Calculated properties

* NbZrO4 (space group P-4m2), (100) biaxial strain, ε = +1%: PBE volume 11.3 A^3/atom
* Hg2O (space group Pn-3m), under an applied pressure of 2 GPa: r²SCAN volume 22.5 A^3/atom
* Ba2Sn2Se3S (space group I4/mmm), under an applied pressure of 1 GPa: PBE volume 31.8 A^3/atom
* SnWO5 (space group Pm): PBEsol volume 13.6 A^3/atom
* InPO4 (space group Cmmm): MACE-MPA-0 (machine-learned potential) volume 10.3 A^3/atom [experiment: InPO4 (Cmcm): volume 11.75 Å³/atom (diffraction)]
* ZnZrO2Br2 (space group P4mm): PBE+D3(BJ) volume 17.9 A^3/atom
* RuIrCo (space group P3m1), uniaxial [11-20] strain of +2%: PET-OMat-S (machine-learned potential) volume 13.3 A^3/atom
* hcp Ir, under an applied pressure of 15 GPa: PBEsol volume 13.7 A^3/atom [experiment: Ir (Fm-3m) at ambient pressure: volume 14.15 Å³/atom (diffraction)]